Relaxed structures from a DFT study of Rh on La's site in LaAlO3 (R-3c)

They can include metastable forms and reference structures, such as a clean host or a free molecule. Learned potentials proposed many of the starting structures, and made any amorphous part.

A periodic cell (Al40La39O120Rh, charge +3, atomic moments summing to 0.9 μB), relaxed in r2SCAN:
200
Lattice="-2.6844 -4.6495 13.1107 8.0532 7.7492 8.7405 -13.4219 1.5498 4.3702" pbc="T T T"
O -1.244 2.009 3.171
O -2.866 0.001 3.273
Rh -0.858 0.001 3.279
O 1.446 2.523 3.35
Al -8.068 1.565 4.39
Al -2.757 1.61 4.399
O -1.26 0.536 5.183
O -6.723 0.671 5.406
O -2.434 3.07 5.449
O -4 0.877 5.538
O 1.394 0.884 5.517
La -5.396 3.124 5.474
La 0.021 3.105 5.456
O 2.94 3.133 5.521
O -9.461 0.968 5.645
Al 0.041 -0.051 6.525
Al -5.368 -0.007 6.56
Al -2.681 4.647 6.558
Al 2.69 4.671 6.576
O -1.369 -0.847 7.545
O -0.225 1.555 7.534
O -6.723 -0.885 7.575
O -5.515 1.542 7.649
O -9.428 3.62 7.551
O -3.998 3.739 7.582
O 1.381 3.742 7.597
La 5.35 6.211 7.593
O -4.038 -0.694 7.714
O -9.435 -0.526 7.747
La -7.983 1.544 7.654
La -2.718 1.549 7.714
O -12.523 1.552 7.657
O -6.698 3.977 7.695
O -1.316 4.009 7.698
O 4.07 4.053 7.746
Al -8.07 -1.533 8.742
Al -2.696 -1.548 8.747
Al -5.368 3.102 8.742
Al -0.011 3.099 8.714
Al -10.725 3.262 8.839
O -9.478 2.116 9.646
O -1.351 -2.414 9.761
La -5.371 -0.013 9.849
O -2.529 0.01 9.819
La -0.011 -0.012 9.836
O -4.065 2.209 9.79
O 1.297 2.178 9.752
O -1.377 2.429 9.85
La -2.681 4.647 9.83
O 0.187 4.647 9.819
La 2.65 4.633 9.819
O -5.198 4.665 9.817
O -1.377 6.859 9.798
O 4.043 6.85 9.761
O -4.037 -2.224 9.915
La -10.759 -0.044 9.878
O -7.86 -0.014 9.851
O -6.755 2.447 9.875
La -7.99 4.671 9.857
O 1.319 7.109 9.913
O -13.17 -0.119 9.984
O 6.797 7.211 10.112
Al -8.068 1.542 10.906
Al -2.691 1.547 10.929
Al 2.674 1.541 10.928
Al 5.299 6.133 10.901
Al -0.006 6.186 10.924
Al -5.364 6.204 10.95
O -1.298 5.269 11.945
O -0.189 -1.57 12.045
O -10.939 -1.534 11.996
La -8.075 -1.541 12.007
O -5.554 -1.55 12.019
La -2.695 -1.54 12.017
O -4.003 0.649 11.982
O 1.363 0.637 11.955
O -9.386 0.667 11.953
O -8.281 3.115 11.962
La -5.372 3.093 12.017
O -2.865 3.089 12.008
La -0.014 3.083 12.01
O 2.491 3.093 12.01
O -6.677 5.286 11.965
O 4.089 5.277 11.979
La -2.676 7.752 11.961
La 2.606 7.758 12.016
O -4.047 -3.805 12.121
O -12.065 0.939 12.123
O -6.692 0.915 12.074
O -1.314 0.889 12.051
La -10.736 3.097 12.072
O -3.987 5.548 12.062
O 1.388 5.55 12.06
O -5.581 7.741 12.137
O -0.189 7.736 12.072
Al -2.636 -4.598 13.143
Al -10.745 0.005 13.121
Al -5.38 0.011 13.115
Al -0.004 0.011 13.112
Al -2.673 4.627 13.09
Al 2.683 4.635 13.106
Al -8.049 4.658 13.111
La -5.403 -3.032 14.13
O -2.427 -2.982 14.056
O -9.426 -0.906 14.135
O -6.761 3.727 14.129
O -1.377 3.728 14.139
O -3.963 8.426 14.149
La -10.742 -3.088 14.193
O -7.864 -3.109 14.216
O -4.087 -0.907 14.195
O -6.752 -0.658 14.246
La -8.055 1.541 14.189
La -2.693 1.544 14.195
La 2.678 1.539 14.206
O -10.536 1.55 14.212
O -5.201 1.55 14.216
O 0.195 1.564 14.189
O 3.982 3.747 14.162
O -4.064 4.004 14.247
O -7.786 6.217 14.234
La -5.337 6.198 14.211
O -2.45 6.163 14.153
La 0.048 6.168 14.187
O 2.853 6.204 14.19
O -12.098 -0.653 14.274
O -1.374 -0.586 14.277
O -9.431 4.011 14.251
O 1.306 4.008 14.253
La 5.329 6.129 14.278
Al -2.672 7.59 15.199
Al -13.423 -1.553 15.286
Al -2.64 -1.577 15.275
Al -8.063 -1.546 15.291
Al -5.384 3.12 15.283
Al -0.011 3.103 15.281
O -14.752 -2.481 16.277
O -9.368 -2.457 16.33
O -6.694 2.225 16.346
O -1.336 2.185 16.325
O -5.602 4.716 16.345
O -3.926 6.785 16.32
O -6.66 -2.185 16.439
O -2.926 -0.059 16.419
La -10.748 0.002 16.385
O -8.241 0.002 16.384
La -5.397 0.073 16.373
La -0.005 0.056 16.373
O -9.377 2.447 16.449
O 1.352 2.447 16.439
O -4.02 2.453 16.448
La -8.076 4.578 16.403
La -2.692 4.589 16.404
La 2.659 4.643 16.401
O 5.186 4.64 16.391
O -0.214 4.677 16.37
O -12.068 -2.227 16.452
O -6.611 7.296 16.502
Al -8.066 1.541 17.491
Al -2.697 1.531 17.493
Al 2.675 1.555 17.485
Al -5.325 6.227 17.501
La -13.438 -1.506 18.527
O -6.74 0.63 18.516
O -1.37 0.631 18.517
O -12.114 0.663 18.539
O -4.059 5.233 18.496
O 1.319 5.307 18.5
O -10.549 -1.533 18.552
O -9.428 0.895 18.642
O -4.068 0.909 18.636
O -7.883 3.088 18.578
La -5.378 3.101 18.586
O -2.487 3.079 18.581
La -0.008 3.114 18.579
O 2.862 3.11 18.564
O -6.773 5.548 18.579
O -1.377 5.54 18.619
O 1.314 0.933 18.651
Al -10.755 -0.015 19.666
Al -8.066 4.631 19.666
Al -2.693 4.633 19.665
Al 2.675 4.645 19.66
O -9.382 3.73 20.706
O -4.002 3.743 20.709
O 1.343 3.766 20.694
O -10.94 1.507 20.803
O -5.572 1.547 20.776
La -8.062 1.551 20.764
La -2.702 1.553 20.755
O -0.207 1.561 20.771
O -6.69 3.997 20.802
O -1.329 4.015 20.827
La -5.385 6.188 20.765
Al -5.377 3.103 21.848
Al -0.011 3.106 21.85
O -9.423 2.232 22.931
La -8.059 4.664 22.94
O -5.179 4.654 22.932
O -6.756 2.483 23.026

A periodic cell (Al16La15O48Rh), relaxed in r2SCAN with forces of up to 0.15 eV/Å left:
80
Lattice="-5.3688 3.0997 8.7405 -5.3688 -3.0997 -8.7405 0 -6.1993 8.7405" pbc="T T T"
Rh -5.362 -2.556 -6.226
Al -5.362 -6.157 -4.373
O -5.382 -4.651 -3.285
O -3.973 -2.252 -3.151
O -6.753 -2.238 -3.139
Al -5.362 -3.118 -2.234
La -5.36 -6.145 -1.181
O -6.692 -3.961 -1.107
O -4.019 -3.983 -1.134
La -8.017 -1.586 -1.125
La -2.705 -1.584 -1.126
O -5.339 -1.644 -0.972
O -5.376 -7.642 0.933
O -8.137 -2.951 0.93
O -2.624 -2.946 0.928
La -5.358 -3.059 1.067
O -6.729 -0.685 1.126
O -4.001 -0.666 1.144
O -6.718 -5.283 1.23
O -4.007 -5.298 1.21
O -9.455 -0.571 1.298
O -1.266 -0.578 1.293
Al -5.361 -6.092 2.196
Al -8.063 -1.535 2.233
Al -2.659 -1.536 2.235
O -4.088 -7.252 3.146
O -6.683 -2.494 3.148
O -6.636 -7.231 3.165
O -4.034 -2.479 3.17
O -1.382 -2.505 3.231
La -8.076 -4.616 3.291
La -2.646 -4.614 3.298
O -9.335 -2.48 3.254
La -5.354 -0.008 3.279
O -5.339 -4.819 3.505
O -7.869 -0.136 3.458
O -2.823 -0.139 3.462
Al -5.362 -3.104 4.374
Al -8.063 1.49 4.367
Al -2.664 1.49 4.368
O -7.998 -6.102 5.262
O -2.77 -6.102 5.263
O -5.388 -1.422 5.276
La -8.09 -1.536 5.438
La -2.627 -1.537 5.439
La -5.366 -6.284 5.474
O -1.329 -3.835 5.53
O -6.715 -3.74 5.54
O -9.394 -3.811 5.553
O -4.007 -3.717 5.562
O -6.691 0.941 5.578
O -4.041 0.923 5.559
Al -8.032 -4.661 6.545
Al -2.686 -4.661 6.546
Al -5.361 -0.009 6.555
O -4.003 -0.929 7.52
O -9.375 -5.58 7.571
O -1.346 -5.609 7.551
O -6.699 -5.54 7.553
O -4.018 -5.516 7.576
La -5.364 -3.076 7.605
O -6.707 -0.905 7.55
O -8.064 -3.227 7.821
O -2.608 -3.229 7.82
O -5.339 1.385 7.875
Al -5.362 3.046 8.64
Al -5.362 -6.2 8.72
Al -8.03 -1.543 8.744
Al -2.687 -1.545 8.741
O -5.382 -4.548 9.682
La -7.968 -4.648 9.821
La -2.754 -4.644 9.826
O -6.704 -2.205 9.913
O -4.027 -2.227 9.88
La -5.36 0.016 9.916
Al -5.361 -3.088 10.915
O -6.726 -3.951 11.944
O -3.997 -3.967 11.925
O -5.339 -1.646 12.146
La -5.36 -3.098 14.158

A periodic cell (Al16La15O48Rh), relaxed in r2SCAN with forces of up to 0.45 eV/Å left:
80
Lattice="-5.3688 3.0997 8.7405 -5.3688 -3.0997 -8.7405 0 -6.1993 8.7405" pbc="T T T"
Rh -5.359 -3.118 -6.279
Al -7.992 -1.632 -4.385
Al -2.75 -1.591 -4.384
O -5.189 -4.735 -3.145
O -6.84 -2.456 -3.146
O -4.038 -2.166 -3.135
Al -5.361 -3.122 -2.21
La -5.348 -6.169 -1.128
La -8.007 -1.616 -1.127
La -2.73 -1.585 -1.125
O -6.62 -4.036 -1.049
O -3.952 -3.756 -1.037
O -5.524 -1.588 -1.036
Al -5.36 -0.023 -0.005
O -5.079 -7.842 1.13
O -6.777 -5.651 1.105
O -4.104 -5.309 1.11
O -7.884 -3.108 1.095
La -5.367 -3.124 1.098
O -2.457 -3.086 1.105
O -9.589 -1.002 1.128
O -4.086 -0.941 1.099
O -6.835 -0.626 1.111
O -1.411 -0.514 1.131
Al -5.344 -6.247 2.224
Al -8.073 -1.574 2.222
Al -2.664 -1.55 2.223
O -6.526 -7.389 3.228
O -1.09 -1.993 3.232
O -8.474 0.011 3.235
O -3.915 -6.738 3.333
La -8.057 -4.661 3.294
O -5.598 -4.692 3.287
La -2.673 -4.693 3.296
O -9.224 -2.57 3.316
O -3.893 -2.548 3.278
O -6.603 -2.14 3.285
O -2.955 -0.066 3.329
La -5.352 -0.015 3.294
Al -5.363 -3.124 4.377
Al -10.709 -3.045 4.355
La -5.352 -6.295 5.438
O -7.833 -6.201 5.371
O -1.455 -3.714 5.381
La -8.109 -1.554 5.433
La -2.627 -1.528 5.44
O -6.792 0.557 5.373
O -2.458 -6.231 5.478
O -9.501 -4.074 5.476
O -4.133 -4.084 5.46
O -6.802 -3.703 5.472
O -5.137 -1.579 5.461
O -4.112 0.941 5.484
Al -8.04 -4.677 6.536
Al -2.678 -4.665 6.533
Al -5.369 -0.03 6.535
O -9.274 -5.657 7.621
O -6.614 -5.32 7.62
O -1.219 -5.241 7.628
La -5.362 -3.117 7.595
O -2.843 -3.114 7.624
O -6.643 -0.946 7.612
O -5.602 1.522 7.629
O -3.92 -5.596 7.652
O -8.226 -3.146 7.663
O -3.951 -0.641 7.663
Al -8.046 -1.575 8.737
Al -2.678 -1.576 8.736
La -7.988 -4.654 9.832
O -5.219 -4.666 9.81
La -2.727 -4.635 9.828
O -6.768 -2.47 9.811
O -4.085 -2.227 9.823
La -5.371 -0.091 9.836
Al -5.362 -3.122 10.908
O -6.643 -4.059 11.979
O -3.918 -3.768 11.989
O -5.533 -1.552 11.992
La -5.363 -3.124 14.144
Al -5.363 -3.123 17.327

A periodic cell (Al16La15O48Rh, charge +2, atomic moments summing to 1.9 μB), relaxed in r2SCAN with forces of up to 0.34 eV/Å left:
80
Lattice="-5.3688 3.0997 8.7405 -5.3688 -3.0997 -8.7405 0 -6.1993 8.7405" pbc="T T T"
Rh -5.326 -3.131 -4.691
O -5.046 -4.535 -3.371
O -6.739 -2.631 -3.373
O -4.245 -2.091 -3.316
Al -5.358 -3.075 -2.01
La -5.358 -6.251 -1.06
O -6.599 -4.08 -1.115
O -3.912 -3.662 -1.065
La -8.117 -1.528 -1.078
O -5.629 -1.54 -1.068
La -2.65 -1.49 -1.065
Al -2.673 -4.632 0.019
O -5.177 -7.688 0.949
O -9.441 -0.985 0.928
O -1.5 -0.64 0.915
O -7.82 -3.107 1.048
O -4.122 -5.244 1.076
La -5.359 -3.106 1.141
O -4.146 -0.964 1.064
O -6.817 -5.615 1.166
O -2.443 -3.097 1.212
O -6.853 -0.544 1.226
Al -8.144 -1.604 2.138
Al -5.335 -6.283 2.182
Al -2.645 -1.45 2.161
O -3.867 -6.756 3.231
La -8.043 -4.648 3.245
O -9.296 -2.623 3.185
O -2.971 0.052 3.202
O -6.445 -7.39 3.313
O -5.54 -4.665 3.291
La -2.712 -4.662 3.253
O -3.896 -2.439 3.307
O -6.683 -2.131 3.313
O -1.039 -1.7 3.312
O -8.848 -0.079 3.32
La -5.35 0.006 3.25
Al -10.693 -3.1 4.32
Al -2.683 1.522 4.312
Al -2.722 -7.673 4.359
Al -5.365 -3.093 4.377
O -7.837 -6.242 5.423
O -1.421 -3.607 5.392
O -6.885 0.58 5.369
O -2.509 -6.187 5.452
La -5.389 -6.103 5.472
O -9.48 -3.988 5.45
O -4.092 -3.979 5.465
O -6.764 -3.77 5.476
La -7.945 -1.624 5.513
O -5.25 -1.557 5.481
La -2.776 -1.586 5.49
O -4.068 0.895 5.456
Al -8.052 -4.654 6.548
Al -2.684 -4.634 6.542
Al -5.377 0 6.54
O -5.545 1.568 7.547
O -9.329 -5.566 7.572
O -3.965 -5.57 7.624
O -1.247 -5.265 7.568
O -8.219 -3.081 7.631
O -3.948 -0.638 7.644
O -6.659 -5.288 7.675
La -5.361 -3.107 7.698
O -2.84 -3.108 7.654
O -6.642 -0.884 7.65
Al -0.004 -6.194 8.743
Al -2.679 -1.567 8.744
Al -5.388 -6.188 8.759
La -2.649 -4.684 9.822
La -8.098 -4.624 9.795
O -5.165 -4.639 9.822
O -6.792 -2.494 9.802
O -4.12 -2.157 9.832
La -5.363 0.017 9.795
Al -5.379 -3.099 10.907
O -6.66 -4.107 11.972
O -3.921 -3.684 12.015
O -5.626 -1.518 11.995
La -5.355 -3.1 14.193

A periodic cell (Al40La39O120Rh, charge +2, atomic moments summing to 1.9 μB), relaxed in r2SCAN:
200
Lattice="-2.6844 -4.6495 13.1107 8.0532 7.7492 8.7405 -13.4219 1.5498 4.3702" pbc="T T T"
Al -0.005 0.002 0.015
O -2.995 0.045 3.222
O -1.081 1.917 3.316
O 1.505 2.573 3.258
Rh 0.045 -0.042 4.029
Al -2.683 1.527 4.314
Al -8.063 1.569 4.389
O -1.364 0.465 5.341
O 1.117 1.005 5.413
O -2.456 3.05 5.447
La -5.363 3.107 5.447
O -6.779 0.661 5.467
O -4.047 0.908 5.488
O 2.859 3.078 5.51
La -0.022 3.203 5.46
O -9.516 1.003 5.593
Al -5.368 0.004 6.56
Al 2.683 4.664 6.569
Al 0.005 0.024 6.709
O -6.658 -0.887 7.645
O -1.258 -0.947 7.601
O -3.957 -0.645 7.645
La -7.992 1.548 7.638
O -5.505 1.556 7.647
O -0.228 1.564 7.64
O -9.354 3.614 7.607
O -3.958 3.741 7.631
O 1.412 3.736 7.644
La 5.377 6.222 7.644
O -9.381 -0.541 7.702
O -11.517 1.481 7.691
La -2.751 1.583 7.707
O -6.653 4.006 7.651
O -1.276 4.031 7.656
O 4.102 4.049 7.705
Al -2.695 -1.552 8.733
Al -8.053 -1.542 8.743
Al -5.386 3.11 8.743
Al -0.016 3.114 8.744
Al -10.777 3.173 8.741
O -13.115 0.106 9.735
O 6.552 7.103 9.687
O -1.419 -2.44 9.817
O -4.115 -2.179 9.821
O -2.523 0.019 9.802
O -9.585 2.116 9.757
O -4.12 2.187 9.833
O 1.252 2.176 9.818
O -6.827 2.463 9.817
O -1.436 2.487 9.843
O -5.222 4.647 9.832
La -8.044 4.672 9.837
La -2.688 4.667 9.841
O 0.172 4.661 9.826
La 2.683 4.667 9.836
O -1.42 6.847 9.827
O 3.918 6.787 9.815
La -10.639 -0.068 9.868
O -7.905 -0.008 9.854
La -5.376 -0.011 9.851
La -0.014 0.002 9.896
O 1.249 7.136 9.855
Al -8.062 1.549 10.919
Al 2.67 1.545 10.929
Al -2.691 1.555 10.934
Al -5.373 6.206 10.912
Al -0.008 6.201 10.929
Al 5.397 6.289 10.913
O -3.943 -3.732 11.973
La -8.032 -1.567 12.045
La -2.695 -1.569 12.018
O -0.161 -1.551 12.021
O -10.904 -1.538 12.015
O -5.528 -1.543 12.016
O -9.318 0.644 12.017
O -3.94 0.619 12.033
O 1.409 0.64 12.017
O -11.987 0.948 12.013
O -6.629 0.935 12.017
O -1.259 0.918 12.004
O -8.259 3.122 11.964
La -5.372 3.107 12.023
O -2.866 3.095 12.027
La -0.006 3.105 12.018
O 2.536 3.11 12.004
O -6.648 5.303 12.014
O -1.259 5.262 11.992
O -3.952 5.567 12.015
O 1.44 5.564 12.012
O -5.531 7.76 11.967
La -2.703 7.761 12.001
La 2.656 7.757 11.999
La -10.708 3.14 12.079
O 4.198 5.29 12.066
O -0.19 7.741 12.074
Al -10.738 0.006 13.119
Al -5.373 -0.006 13.121
Al -0.01 0.003 13.118
Al 2.683 4.645 13.111
Al -8.041 4.664 13.122
Al -2.682 4.65 13.105
O -2.499 -3.045 14.087
O -4.063 8.32 14.063
La -10.735 -3.092 14.212
O -7.873 -3.1 14.212
La -5.318 -3.135 14.208
O -9.479 -0.916 14.202
O -12.166 -0.629 14.201
O -6.816 -0.613 14.186
O -1.447 -0.608 14.195
La -8.061 1.54 14.195
O -5.197 1.547 14.21
La -2.691 1.533 14.193
O 0.157 1.55 14.205
La 2.67 1.546 14.21
O -10.582 1.552 14.204
O -6.799 3.694 14.15
O -1.424 3.727 14.19
O 3.937 3.74 14.208
O -9.477 4.004 14.195
O -4.112 4.039 14.215
O 1.259 4.01 14.195
La -5.359 6.244 14.169
O -2.454 6.2 14.172
La 0.011 6.199 14.192
O 2.817 6.201 14.209
La 5.269 6.166 14.21
O -4.146 -0.954 14.278
O -7.815 6.182 14.323
Al -2.657 -1.617 15.302
Al -13.428 -1.549 15.293
Al -8.04 -1.546 15.29
Al -5.39 3.126 15.276
Al -0.008 3.105 15.283
Al -2.766 7.694 15.261
O -14.692 -2.464 16.34
O -5.641 4.713 16.35
O -3.909 6.668 16.32
O -9.305 -2.465 16.383
O -12.007 -2.2 16.39
O -6.569 -2.127 16.382
La -10.736 -0.001 16.396
O -8.219 0.003 16.39
O -2.894 -0.034 16.412
La -0.007 0.045 16.374
La -5.395 0.061 16.366
O -6.654 2.207 16.373
O -1.296 2.196 16.376
O -9.34 2.452 16.396
O -3.988 2.484 16.405
O 1.398 2.465 16.392
La -8.107 4.599 16.375
La -2.667 4.611 16.362
La 2.666 4.643 16.404
O 5.197 4.645 16.381
O -0.172 4.681 16.367
O -6.416 7.585 16.426
Al -5.328 6.201 17.431
Al 2.671 1.545 17.478
Al -8.063 1.553 17.481
Al -2.702 1.563 17.483
La -13.482 -1.532 18.546
O -10.544 -1.526 18.545
O -6.797 5.686 18.516
O -12.169 0.633 18.575
O -6.779 0.629 18.555
O -1.418 0.654 18.564
O -9.47 0.932 18.593
O -4.107 0.916 18.58
O 1.257 0.904 18.58
O -7.876 3.124 18.558
La -5.374 3.097 18.576
O -2.543 3.113 18.573
La -0.005 3.101 18.589
O 2.829 3.099 18.559
O -4.139 5.326 18.594
O 1.263 5.291 18.564
O -1.414 5.543 18.576
Al -10.754 -0.015 19.657
Al -5.369 0.006 19.665
Al -2.691 4.647 19.673
Al -8.067 4.659 19.658
Al 2.681 4.651 19.66
O -5.54 1.562 20.743
O -9.334 3.721 20.737
O -6.629 4.034 20.722
O -10.934 1.518 20.769
La -8.064 1.552 20.754
La -2.692 1.568 20.776
O -0.192 1.566 20.751
O -3.959 3.748 20.752
O 1.412 3.746 20.753
O -1.275 4.021 20.774
La -5.376 6.148 20.815
Al -5.375 3.097 21.84
Al -0.001 3.102 21.857
O -9.477 2.181 22.92
O -6.791 2.465 22.921
O -5.213 4.668 22.909
La -8.069 4.652 22.96

A periodic cell (Al16La15O48Rh, charge -2, atomic moments summing to 2 μB), relaxed in r2SCAN with forces of up to 0.15 eV/Å left:
80
Lattice="-5.3688 3.0997 8.7405 -5.3688 -3.0997 -8.7405 0 -6.1993 8.7405" pbc="T T T"
Al -5.381 -3.101 -8.698
Rh -5.388 -3.211 -4.978
Al -2.712 -1.563 -4.39
O -5.216 -4.705 -3.203
O -6.818 -2.437 -3.24
O -4.069 -2.175 -3.218
Al -5.376 -3.097 -2.161
La -5.385 -6.209 -1.085
O -6.651 -4.007 -1.094
O -3.964 -3.723 -1.065
La -8.078 -1.549 -1.085
O -5.555 -1.545 -1.096
La -2.686 -1.545 -1.089
Al -2.692 -4.661 -0.002
O -5.242 -7.694 1.009
O -9.429 -0.923 1.018
O -1.484 -0.677 0.994
O -6.8 -5.544 1.08
O -4.117 -5.278 1.1
O -7.899 -3.094 1.087
La -5.385 -3.104 1.103
O -2.522 -3.117 1.1
O -4.125 -0.94 1.086
O -6.786 -0.635 1.089
Al -5.382 -6.241 2.193
Al -8.089 -1.536 2.192
Al -2.665 -1.529 2.188
O -6.707 -7.027 3.26
O -3.928 -6.787 3.273
La -8.05 -4.671 3.275
O -5.53 -4.651 3.278
La -2.689 -4.64 3.269
O -9.294 -2.526 3.272
O -3.953 -2.472 3.277
O -6.631 -2.204 3.267
O -1.29 -2.209 3.27
O -8.125 -0.007 3.275
La -5.41 0.002 3.27
O -2.941 0.007 3.265
Al -2.68 1.542 4.348
Al -5.378 -3.104 4.376
Al -0.012 -3.094 4.354
La -5.381 -6.265 5.412
O -2.528 -6.199 5.45
O -9.5 -4.04 5.446
La -8.108 -1.524 5.412
La -2.657 -1.521 5.414
O -7.897 -6.199 5.476
O -4.132 -4.031 5.466
O -6.813 -3.715 5.465
O -1.446 -3.733 5.457
O -5.202 -1.55 5.456
O -6.786 0.647 5.466
O -4.106 0.921 5.47
Al -2.707 -4.655 6.552
Al -8.068 -4.642 6.555
Al -5.373 -0.008 6.554
O -9.335 -5.563 7.633
O -3.956 -5.581 7.641
O -1.274 -5.295 7.625
O -8.255 -3.093 7.632
O -6.649 -0.922 7.632
O -3.961 -0.64 7.647
O -5.53 1.544 7.642
O -6.644 -5.27 7.656
La -5.379 -3.102 7.656
O -2.86 -3.107 7.651
Al -5.374 -6.195 8.737
Al -2.705 -1.547 8.737
O -5.176 -4.653 9.837
O -6.81 -2.507 9.81
O -4.124 -2.167 9.838
La -8.138 -4.697 9.879
La -2.631 -4.688 9.883
La -5.377 0.068 9.884
Al -5.383 -3.099 10.917
O -6.647 -4.008 12.008
O -3.981 -3.724 12.039
O -5.563 -1.547 12.005
La -5.385 -3.109 14.199

A periodic cell (Al40La39O120Rh, charge -2, atomic moments summing to 2 μB), relaxed in r2SCAN:
200
Lattice="-2.6844 -4.6495 13.1107 8.0532 7.7492 8.7405 -13.4219 1.5498 4.3702" pbc="T T T"
Al -0.001 0 0.044
La -5.375 0.003 3.276
O -2.921 0.006 3.272
O -1.325 2.281 3.269
O 1.456 2.514 3.278
Rh -0.008 -0.07 3.775
Al -2.671 1.546 4.354
Al -8.057 1.551 4.371
La -2.638 -1.525 5.412
La -0.003 3.042 5.408
O -6.784 0.632 5.459
O -1.443 0.67 5.514
O -9.453 0.897 5.459
O -4.105 0.921 5.47
O 1.31 0.923 5.525
O -7.879 3.095 5.468
La -5.36 3.092 5.46
O -2.537 3.104 5.473
O 2.856 3.1 5.464
Al -10.76 0.015 6.565
Al -5.36 -0.002 6.553
Al 0.005 0.002 6.58
Al -2.681 4.648 6.554
Al 2.68 4.644 6.551
O -6.622 -0.92 7.646
O -9.299 -0.653 7.639
O -10.784 1.549 7.646
La -8.074 1.548 7.645
La -2.686 1.554 7.644
O 4.107 4.012 7.646
O -1.258 -0.908 7.661
O -3.943 -0.63 7.652
O -0.161 1.548 7.665
O -5.526 1.551 7.65
O -3.947 3.741 7.654
O 1.429 3.73 7.653
O -9.3 3.751 7.66
O -6.626 4.021 7.651
O -1.26 4.016 7.65
La 5.379 6.202 7.659
Al -8.052 -1.55 8.743
Al -2.682 -1.546 8.736
Al -10.747 3.088 8.728
Al -5.37 3.101 8.742
Al 0.005 3.099 8.738
O 6.581 7.069 9.742
O -1.42 -2.464 9.828
O -4.109 -2.181 9.827
La -10.771 0.029 9.785
O -7.882 0.003 9.83
La -5.365 0.003 9.833
O -2.519 0.008 9.83
La 0 -0.004 9.838
O -9.459 2.199 9.844
O -4.105 2.19 9.834
O 1.261 2.179 9.841
O -6.785 2.468 9.839
O -1.422 2.474 9.842
La -8.06 4.645 9.831
La -2.686 4.65 9.837
O 0.169 4.649 9.831
O -5.206 4.65 9.837
La 2.7 4.656 9.837
O -1.421 6.824 9.825
O 3.933 6.823 9.831
O 1.258 7.118 9.828
O -13.264 -0.051 9.903
Al -5.368 -3.099 10.931
Al -8.051 1.549 10.927
Al -2.685 1.552 10.928
Al -5.367 6.2 10.932
Al 0 6.198 10.923
Al 5.397 6.219 10.932
O -3.945 -3.74 11.998
O -10.908 -1.552 12.022
La -8.046 -1.551 12.023
La -2.686 -1.56 12.03
O -5.531 -1.547 12.018
O -0.164 -1.544 12.012
O -9.312 0.633 12.019
O -3.948 0.64 12.011
O 1.427 0.629 12.023
O -12.001 0.918 12.043
O -6.63 0.915 12.019
O -1.258 0.92 12.021
La -10.729 3.103 12.016
O -8.206 3.1 12.025
La -5.37 3.113 12.033
O -2.851 3.1 12.023
La 0.001 3.101 12.02
O 2.518 3.098 12.022
O -6.629 5.288 12.021
O -1.259 5.277 12.015
O 4.099 5.282 12.013
O -3.94 5.562 12.013
O 1.42 5.563 12.018
O -0.162 7.747 12.012
O -5.519 7.753 12.002
La -2.693 7.755 12.032
Al -10.735 -0.002 13.108
Al -5.368 0 13.111
Al 0.002 -0.01 13.117
Al -8.047 4.653 13.115
Al -2.691 4.651 13.116
Al 2.687 4.654 13.112
O -2.546 -3.042 14.125
O -4.044 8.372 14.126
O -7.878 -3.099 14.205
O -9.472 -0.923 14.194
O -4.101 -0.887 14.194
O -12.155 -0.638 14.213
O -6.792 -0.623 14.209
O -1.421 -0.626 14.205
O -10.568 1.544 14.212
La -2.685 1.532 14.209
La 2.692 1.548 14.204
La -8.051 1.551 14.21
O -5.205 1.561 14.197
O 0.173 1.551 14.201
O -6.797 3.729 14.209
O -1.42 3.728 14.203
O 3.944 3.728 14.204
O -9.479 4.013 14.204
O -4.112 4.028 14.208
O 1.262 4.021 14.204
O -7.909 6.189 14.205
O -2.509 6.194 14.202
La -0.01 6.209 14.208
O 2.86 6.198 14.203
La -5.298 -3.134 14.255
La -5.371 6.279 14.258
Al -8.051 -1.552 15.293
Al -2.686 -1.586 15.306
Al -13.423 -1.55 15.305
Al -10.735 3.097 15.299
Al -5.366 3.106 15.295
Al 0.006 3.1 15.296
O -14.691 -2.458 16.373
O -9.329 -2.461 16.38
O -12.006 -2.188 16.396
O -6.657 -2.177 16.407
La -10.747 -0.015 16.399
O -8.228 0.003 16.385
La -5.352 -0.018 16.384
O -2.834 0.012 16.381
La 0.004 -0.002 16.387
O -6.629 2.183 16.389
O -1.251 2.185 16.392
O -9.313 2.471 16.394
O -3.94 2.462 16.387
O 1.434 2.471 16.382
O -5.528 4.636 16.398
La -2.675 4.645 16.386
O -0.152 4.644 16.393
La -8.042 4.669 16.385
La 2.697 4.657 16.383
O 5.212 4.652 16.386
O -3.907 6.773 16.391
O -6.662 7.054 16.384
Al -8.052 1.549 17.479
Al -2.679 1.544 17.483
Al 2.688 1.552 17.48
Al -5.365 6.207 17.469
La -13.493 -1.597 18.63
O -12.162 0.622 18.573
O -6.796 0.633 18.575
O -1.428 0.622 18.574
O -9.479 0.915 18.571
O -4.11 0.918 18.572
O 1.257 0.916 18.563
O -7.892 3.094 18.58
La -5.371 3.105 18.566
O -2.511 3.094 18.579
La 0.007 3.098 18.575
O 2.845 3.103 18.565
O -4.109 5.266 18.574
O 1.26 5.285 18.577
O -6.79 5.55 18.575
O -1.424 5.572 18.575
Al -10.74 -0.004 19.664
Al -8.049 4.653 19.667
Al -2.683 4.655 19.664
La -2.679 1.54 20.75
O -5.53 1.549 20.755
O -10.889 1.557 20.752
La -8.053 1.551 20.76
O -0.167 1.55 20.752
O -9.309 3.736 20.759
O -3.94 3.728 20.76
O 1.422 3.729 20.75
O -6.625 4.012 20.759
O -1.256 4.024 20.761
La -5.37 6.196 20.76
Al -5.366 3.096 21.851
Al 0.008 3.104 21.853
O -9.476 2.183 22.941
O -6.79 2.459 22.936
O -5.202 4.646 22.945
La -2.687 4.648 22.944
La -8.051 4.649 22.966
